DFT results

Sc4O (Pm-3m), substitutional hafnium on the scandium site (12-fold site), 1 of 32 replaced; DFT-HSE06; near-Fermi-level density of states (DOS, window half-width ≈ 0.4 eV) 1.112 states/eV per atom
(11-20) Al4Cu2Co surface (R-3m), thickness t = 6.9 Å; r2SCAN+rVV10 (remark: doubtful: it includes the strain energy of another functional's geometry); surface energy σ 1.6 J/m²
Ag2Mg4Sr (P42/mnm); DFT-r2SCAN; lattice constant a 8.508 Å; unit cell dimension c 4.585 Å; density 4.008 g cm⁻³; ⟨dNN⟩ 2.920 Å; shortest interatomic distance 2.849 Å
(110) BiMnO4 surface (I41/amd), thickness t = 7.7 Å; HISS; workfunction 7.3 eV
W3TaS3Se5 (P1); r2SCAN+D3(BJ); near-Fermi-level density of states (DOS, window half-width ≈ 0.4 eV) 0.280 states/eV per atom
Rh3W (P63/mmc), substitutional niobium on the rhodium site, 1 of 18 replaced; SevenNet-0 (machine-learned potential); substitution energy -0.4 eV
B2 uranium antimonide; DFT-r2SCAN; near-Fermi-level density of states (DOS, window half-width ≈ 0.2 eV) 0.498 states/eV per atom; average electron speed at the Fermi level 2.231 10⁵ m/s; spin polarization near the Fermi level 69.32 %; maximum site-projected spin moment 2.799 Bohr magnetons [experiment: USb (NaCl type, Fm-3m): ordered moment = 2.82 μB (for U, extrapolated to 0 K, neutron diffraction)]
(010) BiCuBaTe3 surface (P21/m), thickness t = 8.8 Å; HLE16; electron affinity (EA) 4.0 eV
PtBi2Se (R-3m); SevenNet-0 (machine-learned potential) (remark: doubtful: it relaxed to a cell whose proportions differ from the given one's by over 8%); VRH shear modulus G 7.34 GPa; polycrystalline Young's modulus (Hill) 21.14 GPa; elastic stiffness coefficient c11 70.06 GPa; elastic stiffness coefficient c12 49.77 GPa; elastic stiffness coefficient c13 54.78 GPa; elastic stiffness coefficient c33 70.46 GPa
Cd2ZnSSe2 (Pm), Br substituting for Se (site 3 of 4), 1 in 8; DFT-HSE06; theoretical largest gap near EF 1.442 eV; theoretical energy gap between occupied and unoccupied states 0.000 eV
(110) NiMgN surface (P4/mmm), thickness t = 11.0 Å; DFT-r2SCAN; near-Fermi-level density of states (DOS, window half-width ≈ 0.2 eV) 0.385 states/eV per atom; spin polarization near the Fermi level -24.13 %
ZrHf3S5Te3 (Pm), substitutional iodine on the tellurium site (next to 2 Hf and 1 Zr), 1 of 6 replaced; HSE06+D3(BJ) (remark: doubtful); net magnetic moment of the simulation cell (spin only) 0.487 Bohr magnetons; maximum site-projected spin moment 0.094 Bohr magnetons
Mo2W4C3 (Cm), neutral molybdenum-on-tungsten antisite (site 3 of 3), cell size N_atoms = 27; DFT-r2SCAN; near-Fermi-level density of states (DOS, window half-width ≈ 0.4 eV) 0.558 states/eV per atom
(010) CdAg2SiSSe3 surface (Cm), thickness t = 12.2 Å; DFT-PBEsol; surface energy σ 0.4 J/m²
Zn2BiVO6 (P-1), Ge substituting for Bi, 1 in 4; r2SCAN+rVV10; theoretical largest gap near EF 1.257 eV; theoretical energy gap between occupied and unoccupied states 1.257 eV [experiment: undoped Zn2BiVO6 (P-1): band gap = 2.4 eV (powder, diffuse reflectance)]
(101) AlW2V3 surface (P4/mmm), thickness t = 11.7 Å; HISS; theoretical electronic band gap 0.0 eV